- delta3-molybdenum mononitride, uniaxial strain ∥ [1-100]: -2%: DFT (PBEsol) mean atomic volume 9.7 A^3/atom; vs observed: unstrained MoN (P63mc): volume 10.01 Å³/atom (diffraction)
- Pb2ZrRuO6 (I4/m, tetragonal): MACE-MPA-0 (machine-learned potential) (remark: without LO-TO splitting) highest-frequency Γ mode without LO–TO splitting 713 cm⁻¹